ε-Cu3Sb, (001) face
functional: r2SCAN
E_vac − E_F: 4.56 eV

Cr4Zr4Si7 (space group I4/mmm), spin-unpolarized
functional: r2SCAN
enthalpy of formation: -0.57 eV atom⁻¹

HgIrGd2 (space group Fm-3m), (110) face
functional: r²SCAN+rVV10
surface formation energy: 1.12 J/m²

TcCs2Cl6 (space group Fm-3m)
functional: r2SCAN
computed band gap: 2.14 eV

Cu2Ga2Te3S (space group C2)
functional: HSE06+D3
computed minimum direct band gap: 1.65 eV
computed E_g^SOC: 1.49 eV
calculated density: 5.90 g/cm3
energy relative to the most stable decomposition products: 25 meV atom⁻¹

CdAuAgLa2 (space group Cmmm), (221) face
functional: r2SCAN
surface formation energy: 0.81 J/m²

NaAlS2O8 (space group C2/m)
functional: r²SCAN+rVV10
magnetic moment per atom: 0.00 μB/atom

Sr4Sb2O (space group I4/mmm)
functional: AFQMC on cohesion (with the RPA's size correction)
E_coh (AFQMC): 3.64 eV atom⁻¹
proportion of the cohesion energy arising from correlation effects: 41 %

Co2FeMn (space group P4/mmm), (310) face
functional: r2SCAN
surface formation energy: 2.72 J/m²

GaNi2Ge (space group P21/m)
functional: r²SCAN+rVV10
computed band gap: 0.00 eV

GaTi6C3 (space group P21/m)
functional: r2SCAN
mean atomic volume: 13.1 Å^3/atom

MnGaB (space group Cmcm)
functional: r2SCAN
magnetic moment per atom: 0.00 μB/atom

Li2B2S5 (space group Cmcm)
functional: r2SCAN
mean atomic volume: 19.9 Å^3/atom
experiment: volume 19.45 Å³/atom (diffraction)

Mg2PN3 (space group Cmc21)
functional: r2SCAN
electronic dielectric permittivity ε_el (r2SCAN meta-GGA): 3.97

Be2PN3 (space group Cmc21)
functional: r²SCAN+rVV10
enthalpy of formation: -1.23 eV atom⁻¹

Mg5Li3GeSb3 (space group R3m), (11-20) face
functional: r2SCAN
surface formation energy: 0.63 J/m²

VAl3O6 (space group R3)
functional: r²SCAN+U
maximum local magnetic moment: 1.53 μB
net magnetization: 0.00 T
magnetic energy difference ΔE = E_other − E_FM (lowest-energy other order): -2 meV per magnetic atom

Rh3NdB2 (space group P6/mmm)
functional: r2SCAN
enthalpy of formation: -0.72 eV atom⁻¹

GaMnGe (space group P4/nmm)
functional: r2SCAN
shear elastic modulus: 44 GPa
Young's modulus E: 110 GPa

Ni2Te3O8 (space group C2/c)
functional: r²SCAN+U
maximum local magnetic moment: 1.70 μB
net magnetization: 0.00 T
magnetic energy difference ΔE = E_other − E_FM (lowest-energy other order): -8 meV per magnetic atom

Al12Fe7 (space group P-1), (001) face
functional: r2SCAN
surface formation energy: 1.83 J/m²

Mg2BaSi2O7 (space group C2/c)
functional: r2SCAN
bulk modulus B_0: 69 GPa

KFeF4 (space group Cmcm)
functional: r²SCAN+U
magnetic moment per atom: 0.00 μB/atom

Fe2GaSi (space group P4/mmm)
functional: r2SCAN
shear elastic modulus: 123 GPa
Young's modulus E: 314 GPa

SnS2 (space group R-3m)
functional: r²SCAN+rVV10
computed band gap: 1.68 eV
experiment: SnS2 (2H, P-3m1): band gap 2.2 eV (indirect)

Li5NbO5 (space group C2/m)
functional: HSE06
computed band gap: 4.63 eV

Fe4ZrY (space group F-43m)
functional: r2SCAN
bulk modulus B_0: 118 GPa

ScBeCsSe3 (space group Cmcm)
functional: r2SCAN
calculated density: 4.36 g/cm3
energy relative to the most stable decomposition products: -36 meV atom⁻¹
cohesive energy (E_coh): 4.26 eV atom⁻¹

BaSr2P2O8 (space group R-3m)
functional: r²SCAN0
enthalpy of formation: -3.20 eV atom⁻¹

Al2Zn2Ti3 (space group I4/mmm)
functional: r2SCAN
calculated density: 5.00 g/cm3
energy relative to the most stable decomposition products: 23 meV atom⁻¹
cohesive energy (E_coh): 3.81 eV atom⁻¹
density of states at the Fermi level: 0.42 per eV per atom

Si2Se (space group Pmmn)
functional: HSE06
computed band gap: 0.20 eV

Ra5Sb2O2 (space group P4/mmm)
functional: r²SCAN+rVV10
calculated density: 7.17 g/cm3
energy relative to the most stable decomposition products: 42 meV atom⁻¹
cohesive energy (E_coh): 4.00 eV atom⁻¹